Calculated properties

zinc-blende CdS (F-43m)
functional: HSE06
shear modulus of a randomly oriented polycrystal: 18.7 GPa
effective isotropic Young modulus Y: 50.7 GPa
polycrystalline Poisson's ratio ν: 0.357
elastic modulus C11: 73.3 GPa
elastic modulus C12: 52.2 GPa
elastic modulus C13: 52.2 GPa
lab value: CdS (P63mc): Young's modulus = 42 GPa, Poisson's ratio = 0.364 (isotropic average of measured elastic constants); CdS (hexagonal, P63mc): shear modulus = 15 GPa (polycrystal, 293 K)

chalcopyrite CdSnAs2 (I-42d)
functional: HSE06+D3
shear modulus of a randomly oriented polycrystal: 27.2 GPa
effective isotropic Young modulus Y: 71.3 GPa
polycrystalline Poisson's ratio ν: 0.310
elastic modulus C11: 85.9 GPa
elastic modulus C12: 50.7 GPa
elastic modulus C13: 51.2 GPa
lab value: Young's modulus = 75 GPa